First-principles data

compound & space group & system & method & remark & result & expt. \\
\hline
AuAgLa$_2$ & Amm2, orthorhombic & - & PBEsol & - & resistivity at 300 K 45.6 μΩ cm & - \\
Mo$_3$ZrS$_5$Te$_3$ & P3m1, trigonal & - & r2SCAN+D3(BJ) & - & net moment 0.07 μB per atom & - \\
Ac$_3$KCs$_2$Te$_6$ & C2/m, monoclinic & - & HISS+SOC & - & hole mass (harmonic mean over directions) 0.428 m_e; energy of mixing from CsAcTe2 and KAcTe2 in the R-3m structure 8.615 meV/atom & - \\
RbAcS2 & P63/mmc & - & HSE06 & - & bulk modulus 35 GPa & - \\
Ga$_3$Cu$_2$ & P$\bar{3}$m1, trigonal & under uniaxial strain of +0.75% in the [0001] direction & r2SCAN & - & calculated band gap 0.00 eV & - \\
CdKP & P$\bar{6}$m2, hexagonal & - & PBEsol & without LO-TO splitting & top optical phonon 282 cm⁻¹ & - \\
CdCaOS & P6$_3$mc, hexagonal & lattice fixed to that of CaCdOSe & r2SCAN+D4 & without LO-TO splitting & top optical phonon 523 cm⁻¹ & - \\
Cr$_2$LuSi$_2$ & I4/mmm, tetragonal & - & HSE06 & - & net moment 0.00 μB per atom & - \\
SnSi$_7$ & I$\bar{4}$2m, tetragonal & P = 1 GPa & PBE0 & - & calculated band gap 1.60 eV & - \\
V$_4$GeTe$_8$ & F$\bar{4}$3m, cubic & - & r2SCAN & doubtful & energy of formation -0.45 eV per atom & - \\
Pd$_2$Ta & I4/mmm, tetragonal & - & HSE06 & - & calculated band gap 0.00 eV & - \\
alpha-quartz silicon(IV) oxide & - & - & G0W0+BSE & - & binding energy of the lowest direct exciton 1.229 eV; refractive index at 589 nm with excitons 1.569 & exciton binding energy 0.6 eV (α-quartz, single crystal, approximate, absorption edge minus first exciton peak), refractive index 1.544 (quartz, optical frequencies) \\
CuAsS & P-3m1 & - & PBEsol & - & energy of formation -0.13 eV per atom & CuAsS (Pnma): formation enthalpy -64.3 kJ/mol (at 298 K, by electromotive force measurements) \\
NaAg4Br5 & I4/mmm & +0.8% biaxial strain in the (001) plane & vdW-DF-C09 & - & volume 23.4 Å³ per atom & - \\
Si$_2$GeS$_6$ & Fdd2, orthorhombic & - & PBEsol & doubtful & hole mass (harmonic mean over directions) 1.641 m_e & - \\
CaRbH$_2$F & P4/mmm, tetragonal & - & r2SCAN+D4 & - & hole mass (harmonic mean over directions) 0.900 m_e & - \\
Rb$_2$GeCl$_2$Br$_4$ & C2/m, monoclinic & - & r2SCAN & - & density 3.760 g/cm³; mean distance to the nearest neighbour 2.682 Å; lattice constant a 12.65 Å; lattice constant b 7.377 Å; lattice constant c 7.387 Å; β of the conventional cell 125.7 ° & - \\
PtSiP$_2$ & P$\bar{4}$m2, tetragonal & - & HSE06 & - & density of states within about 0.2 eV of the Fermi level 0.213 states/eV per atom; mean Fermi velocity 7.377 10⁵ m/s & - \\
Ba4Ge2SeS7 & P1 & - & GAM & - & energy of formation -1.31 eV per atom & - \\
CBrN & Pmmn, orthorhombic & - & PBEsol+D3(BJ) & - & lowest optical phonon at the zone centre (negative if imaginary) 52.77 cm⁻¹ & - \\
B19 PtTi & - & - & r2SCAN+rVV10 & - & density of states within about 0.2 eV of the Fermi level 0.852 states/eV per atom; mean Fermi velocity 3.747 10⁵ m/s & - \\
Cr$_2$YSiP & I4mm, tetragonal & - & TM & not the ground state & net moment 0.39 μB per atom & - \\
TlLaO$_3$ & P6$_3$/mmc, hexagonal & - & HSE06 & without LO-TO splitting & top optical phonon 601 cm⁻¹ & - \\
Zn$_4$AgInLa$_6$ & I4/mmm, tetragonal & under uniaxial strain of -2.4% in the [001] direction & HSE12 & - & calculated band gap 0.00 eV & - \\
W$_2$NbS$_4$Te$_2$ & Cm, monoclinic & - & LDA & - & calculated band gap 0.00 eV & - \\
GaAuSe$_2$ & C2, monoclinic & lattice fixed to that of AuInSe$_2$ & GW (G₀W₀@HSE06) & - & calculated smallest direct gap 1.549 eV & - \\
VZnAg$_2$Te$_4$ & I$\bar{4}$, tetragonal & - & AM05 & - & density of states within about 0.2 eV of the Fermi level 0.373 states/eV per atom; spin polarisation near the Fermi level 99.89 %; largest spin moment on one atom 1.291 μB & - \\
Ag2In4Ni2Bi3Sb & C2 & - & r2SCAN & - & density 9.505 g/cm³; mean distance to the nearest neighbour 2.812 Å; lattice constant a 9.678 Å; lattice constant b 9.854 Å; lattice constant c 5.646 Å; β of the conventional cell 90.16 ° & - \\
SeS & P1 & -1.5% biaxial strain in the (010) plane & rVV10 & doubtful: it relaxed to a cell whose proportions differ from the given one's by over 8% & calculated smallest direct gap 1.433 eV & - \\
Mo$_4$TiNb & Cmm2, orthorhombic & - & PBEsol & - & elastic Debye temperature 407.2 K & - \\
PbAgTeF & P4/nmm, tetragonal & P = 6 GPa & LDA & - & mean electronic relative permittivity 13.02; long-wavelength refractive index (mean over directions) 3.608 & - \\
zinc metagermanate & C2/m, monoclinic & - & r2SCAN & - & volume 10.5 Å³ per atom & - \\